Computed values

At the DFT (r2SCAN) level, monoclinic Ga₄HNb₆ in Pm, no. 6 shows a formation energy of -0.46 eV per atom. According to DFT (r2SCAN), triclinic BCa₁₀Cr₆O₂₆ in P1̄, no. 2 has a formation energy of -2.73 eV per atom. At the DFT (r2SCAN) level, orthorhombic vanadium monohydride (VH) in Cccm, no. 66 shows a shear modulus of 74.4 GPa and a Young's modulus of 184 GPa. According to r2SCAN+rVV10, tetragonal bismuth (Bi) in I4₁/amd, no. 141 has a volume of 33.0 Å³ per atom. As measured, Bi (R-3m) has a volume of 35.38 Å³/atom (diffraction). At the DFT (r2SCAN) level, the (110) surface of ZrRh2Pt in P4/mmm shows a surface energy of 2.49 J/m². At the r2SCAN+rVV10 level, triclinic Bi₂O₅Zr in P1, no. 1 shows a formation energy of -2.21 eV per atom. According to DFT (r2SCAN), triclinic As₄Cu₂₉MgO₄₀ in P1̄, no. 2 (remark: the magnetic order is undecided) has a net magnetic moment of 0.01 μB per atom. At the PBEsol+DMFT at 600 K with a fixed double counting, paramagnetic level, rhombohedral C₂NbZr in R3̄m, no. 166 shows a paramagnet's gap by DMFT of 0.0 eV, a mass enhancement by DMFT of 1.00, an electronic heat capacity coefficient γ by DMFT, per formula unit of 3.1 mJ/(mol K²), a largest instantaneous local moment along one axis by DMFT of 1.65 μB and a paramagnet's largest lasting local moment along one axis by DMFT of 0.00 μB. According to r2SCAN+U, trigonal In₂Ni₂O₅ in P3̄, no. 147 has a largest atomic moment of 1.67 μB, a magnetisation of 0.00 T and a lead of parallel spins over the best other order of -49 meV per magnetic atom. At the DFT (r2SCAN) level, CuV8O20 in Amm2 (remark: the magnetic order is undecided) shows a largest atomic moment of 0.32 μB, a magnetisation of 0.03 T and a lead of parallel spins over the best other order of 0.0 meV per magnetic atom. At the r2SCAN+U level, Sr2Ni2O5 in Pbam shows a density of 5.58 g/cm³, an energy above competing phases of 80 meV/atom and a states at Fermi level of 0.27 per eV per atom. At the DFT (r2SCAN) level, tetragonal AlIn₅Nb in P4/mbm, no. 127 shows a density of 6.75 g/cm³, an energy above competing phases of 201 meV/atom, a cohesive energy of 3.08 eV/atom and a states at Fermi level of 0.47 per eV per atom.